Computed values

Calculations on Al₆Mg₂Ce₂C₇ (R3̄m) with DFT (r2SCAN) yield a max. atomic moment of 0.41 Bohr magnetons, a spontaneous magnetization of 0.06 T, an abs((N_↑ − N_↓)/(N_↑ + N_↓)) at E_F of 46 % and a FM stabilisation energy against the most favourable competing order of 0.0 meV per magnetic atom. With DFT-PBE, we obtain for Fe₂KS₃ (Cmcm) a max. atomic moment of 2.27 Bohr magnetons, a spontaneous magnetization of 0.00 T and a FM stabilisation energy against the most favourable competing order of -207 meV per magnetic atom. Calculations on Os₂Sr₂Ba₂O₉ (P321) with DFT (r2SCAN) yield a max. atomic moment of 1.16 Bohr magnetons and a spontaneous magnetization of 0.00 T. With r2SCAN+U, we obtain for FeK₂F₅ (Pnma) a max. atomic moment of 4.02 Bohr magnetons, a spontaneous magnetization of 0.00 T and a FM stabilisation energy against the most favourable competing order of -36 meV per magnetic atom. Experimentally, FeK2F5 (Pna21) has an ordered moment of 3 μB (for Fe, neutron diffraction). Calculations on ZrMnFe4 (F-43m) with DFT (r2SCAN) yield a max. atomic moment of 3.71 Bohr magnetons, a spontaneous magnetization of 1.70 T, an abs((N_↑ − N_↓)/(N_↑ + N_↓)) at E_F of 60 % and a FM stabilisation energy against the most favourable competing order of 130.1 meV per magnetic atom. Calculations on GaNi₉ (P4/m) with DFT-PBE yield a max. atomic moment of 0.56 Bohr magnetons, a spontaneous magnetization of 0.43 T, an abs((N_↑ − N_↓)/(N_↑ + N_↓)) at E_F of 72 % and a FM stabilisation energy against the most favourable competing order of 21 meV per magnetic atom. Calculations on Mn₂O₃ (R3̄) with DFT-PBE yield a max. atomic moment of 3.67 Bohr magnetons, a spontaneous magnetization of 0.00 T and a FM stabilisation energy against the most favourable competing order of -154 meV per magnetic atom. As measured, Mn2O3 (Pbca) has an ordered moment of 3.3 μB (for Mn, 2 K, neutron powder diffraction). Calculations on GaFe₁₂N₄ (Im3̄) with DFT (r2SCAN) yield a max. atomic moment of 2.63 Bohr magnetons, a spontaneous magnetization of 0.70 T, an abs((N_↑ − N_↓)/(N_↑ + N_↓)) at E_F of 49 % and a FM stabilisation energy against the most favourable competing order of -44 meV per magnetic atom. With r2SCAN+rVV10, we obtain for ThGdC₂Br (Cm) (remark: the magnetic order is undecided) a max. atomic moment of 6.88 Bohr magnetons, a spontaneous magnetization of 0.00 T, an abs((N_↑ − N_↓)/(N_↑ + N_↓)) at E_F of 0.0 % and a FM stabilisation energy against the most favourable competing order of -1 meV per magnetic atom. Calculations on CoFeO2(OH)2 (Pm) with r2SCAN+rVV10 yield a max. atomic moment of 3.74 Bohr magnetons, a spontaneous magnetization of 0.00 T and a FM stabilisation energy against the most favourable competing order of -49 meV per magnetic atom. Calculations on Ni₃TeO₆ (P1̄) with r2SCAN+U yield a max. atomic moment of 1.71 Bohr magnetons, a spontaneous magnetization of 0.00 T and a FM stabilisation energy against the most favourable competing order of -15.7 meV per magnetic atom. Experimentally, Ni3TeO6 (R3) has an ordered moment of 1.93 μB (for Ni, taken as equal on the three Ni sites, at 1.5 K, by neutron diffraction, on a powder). Calculations on VMnRb₂F₆ (P6̄m2) with r2SCAN+U yield a max. atomic moment of 4.22 Bohr magnetons, a spontaneous magnetization of 0.00 T and a FM stabilisation energy against the most favourable competing order of -36.9 meV per magnetic atom. With DFT (r2SCAN), we obtain for SnMnHgSe₄ (P222) a max. atomic moment of 4.28 Bohr magnetons, a spontaneous magnetization of 0.00 T and a FM stabilisation energy against the most favourable competing order of -17 meV per magnetic atom. Calculations on NpAsTe (P2₁/m) with DFT (r2SCAN) yield a max. atomic moment of 3.72 Bohr magnetons, a spontaneous magnetization of 0.00 T, an abs((N_↑ − N_↓)/(N_↑ + N_↓)) at E_F of 0.0 % and a FM stabilisation energy against the most favourable competing order of -177 meV per magnetic atom. With DFT-PBE, we obtain for Mn₃Li₂Si₂O₈ (P1) a max. atomic moment of 3.84 Bohr magnetons, a spontaneous magnetization of 0.32 T and a FM stabilisation energy against the most favourable competing order of -107 meV per magnetic atom. Calculations on EuSO₄ (I4₁/amd) with DFT (r2SCAN) yield a max. atomic moment of 6.78 Bohr magnetons, a spontaneous magnetization of 0.97 T and a FM stabilisation energy against the most favourable competing order of 1 meV per magnetic atom. With r2SCAN+U, we obtain for Li3FePdO5 (C2/m) a max. atomic moment of 3.99 Bohr magnetons, a spontaneous magnetization of 0.00 T and a FM stabilisation energy against the most favourable competing order of -1 meV per magnetic atom. Calculations on MgFe4Al8 (I4/mmm) with DFT (r2SCAN) yield a max. atomic moment of 1.15 Bohr magnetons, a spontaneous magnetization of 0.00 T, an abs((N_↑ − N_↓)/(N_↑ + N_↓)) at E_F of 0.0 % and a FM stabilisation energy against the most favourable competing order of -24 meV per magnetic atom. Calculations on TiLiTe₂ (R3m) with r2SCAN+rVV10 (remark: the magnetic order is undecided) yield a max. atomic moment of 0.87 Bohr magnetons, a spontaneous magnetization of 0.13 T and a FM stabilisation energy against the most favourable competing order of 1 meV per magnetic atom. With DFT (r2SCAN), we obtain for Rh₂FeO₆ (P4₂/mnm) a max. atomic moment of 1.43 Bohr magnetons, a spontaneous magnetization of 0.03 T, an abs((N_↑ − N_↓)/(N_↑ + N_↓)) at E_F of 4 % and a FM stabilisation energy against the most favourable competing order of 4.2 meV per magnetic atom. Calculations on RbCaCrF5 (Pmmm) with r2SCAN+U+rVV10 yield a max. atomic moment of 2.92 Bohr magnetons, a spontaneous magnetization of 0.00 T and a FM stabilisation energy against the most favourable competing order of -18 meV per magnetic atom. Calculations on NbCrF₆ (R3̄) with r2SCAN+rVV10 yield a max. atomic moment of 2.69 Bohr magnetons, a spontaneous magnetization of 0.58 T and a FM stabilisation energy against the most favourable competing order of 26 meV per magnetic atom. With DFT (r2SCAN), we obtain for IrMgPb₂O₆ (C2/m) a max. atomic moment of 0.92 Bohr magnetons, a spontaneous magnetization of 0.00 T, an abs((N_↑ − N_↓)/(N_↑ + N_↓)) at E_F of 0.0 % and a FM stabilisation energy against the most favourable competing order of -113 meV per magnetic atom. Calculations on Mn₂NaF₆ (R3) with r2SCAN+U (remark: the magnetic order is undecided) yield a max. atomic moment of 4.25 Bohr magnetons, a spontaneous magnetization of 0.00 T and a FM stabilisation energy against the most favourable competing order of -3 meV per magnetic atom. Calculations on RbFeO2 (Ima2) with r2SCAN+U yield a max. atomic moment of 3.66 Bohr magnetons, a spontaneous magnetization of 0.00 T and a FM stabilisation energy against the most favourable competing order of -338 meV per magnetic atom. In the lab, RbFeO2 (Pbca) shows an ordered moment of 3.925 μB (for Fe, neutron powder diffraction). With DFT (r2SCAN), we obtain for CoSr₄O₅ (Cmcm) a max. atomic moment of 0.86 Bohr magnetons, a spontaneous magnetization of 0.00 T and a FM stabilisation energy against the most favourable competing order of -184.5 meV per magnetic atom. Calculations on CoBa₂SbO₆ (P4mm) with DFT (r2SCAN) yield a max. atomic moment of 2.73 Bohr magnetons, a spontaneous magnetization of 0.00 T and a FM stabilisation energy against the most favourable competing order of -134 meV per magnetic atom. With DFT-PBE, we obtain for I (Im3̄m) a max. atomic moment of 0.08 Bohr magnetons, a spontaneous magnetization of 0.03 T and an abs((N_↑ − N_↓)/(N_↑ + N_↓)) at E_F of 2 %. Calculations on CsMnSb (P4/nmm) with DFT-PBE yield a max. atomic moment of 3.94 Bohr magnetons, a spontaneous magnetization of 0.00 T and a FM stabilisation energy against the most favourable competing order of -318.7 meV per magnetic atom. Measurements on CsMnSb (P4/nmm) find an ordered moment of 4.31 μB (for Mn, at 10 K, by neutron diffraction). With DFT (r2SCAN), we obtain for RuNF2 (C2221) a max. atomic moment of 0.31 Bohr magnetons, a spontaneous magnetization of 0.00 T and a FM stabilisation energy against the most favourable competing order of -2 meV per magnetic atom. With DFT (r2SCAN), we obtain for SrPbRu2O6 (I4/mmm) a max. atomic moment of 1.11 Bohr magnetons, a spontaneous magnetization of 0.38 T, an abs((N_↑ − N_↓)/(N_↑ + N_↓)) at E_F of 100 % and a FM stabilisation energy against the most favourable competing order of 82 meV per magnetic atom. Calculations on Na2Fe(CO3)2 (R-3) with DFT (r2SCAN) yield a max. atomic moment of 3.45 Bohr magnetons, a spontaneous magnetization of 0.00 T and a FM stabilisation energy against the most favourable competing order of -10 meV per magnetic atom.